{"compound": "O'3-NaNiO2", "space_group": "C2/m", "method": "DFT (PBE)", "elastic tensor component C33 [GPa]": 185, "elastic tensor component C44 [GPa]": 58.4, "elastic tensor component C66 [GPa]": 75.4}
{"compound": "monoclinic Berthollet's salt", "method": "PBE0", "unit-cell edge length a [Å]": 4.690, "lattice parameter b [Å]": 5.669, "length of lattice vector c [Å]": 7.252, "beta [deg]": 109.75, "experiment": "a = 4.657, b = 5.591, c = 7.099 Å (single crystal, single-crystal X-ray diffraction, on the paper's own axes)"}
{"compound": "Pb3(B3O7)(NO3)", "space_group": "Pnma, orthorhombic", "system": "r2SCAN-optimized structure", "method": "G₀W₀@r2SCAN", "calculated direct band gap [eV]": 5.86}
{"compound": "LaSbS2Br2", "space_group": "P21/c, monoclinic", "method": "r2SCAN0", "V/N [Å³ per atom]": 29.8, "experiment": "volume 28.48 Å³/atom (diffraction)"}
{"compound": "B2 ScAl", "space_group": "Pm-3m, cubic", "method": "r2SCAN meta-GGA", "cohesion energy [eV atom⁻¹]": 4.28}
{"compound": "CsCl-type LaAg", "method": "r2SCAN+rVV10", "V/N [Å³ per atom]": 27.2, "experiment": "volume 26.58 Å³/atom (diffraction)"}
{"compound": "scheelite zirconium orthogermanate", "method": "r2SCANh", "ΔH_f [eV atom⁻¹]": -2.83}
{"compound": "marcasite-type osmium diantimonide", "method": "r2SCAN meta-GGA", "ΔH_f [eV atom⁻¹]": -0.08, "experiment": "formation enthalpy -22.2 kJ/mol (powder, high-temperature direct synthesis calorimetry)"}
{"compound": "Zn3P2S8", "space_group": "P-4n2, tetragonal", "method": "SCAN", "ΔH_f [eV atom⁻¹]": -0.57}
{"compound": "orthorhombic rhodium monogermanide", "method": "r2SCAN meta-GGA", "V/N [Å³ per atom]": 15.1, "experiment": "volume 15.01 Å³/atom (diffraction)"}
{"compound": "sulvanite (Cu3VS4)", "method": "r2SCAN meta-GGA", "NAC-corrected ω_max at Γ [1/cm]": 459}
{"compound": "alpha-MgH2", "space_group": "P42/mnm", "method": "HSE06 hybrid DFT", "V/N [Å³ per atom]": 10.1, "experiment": "volume 10.27 Å³/atom (diffraction)"}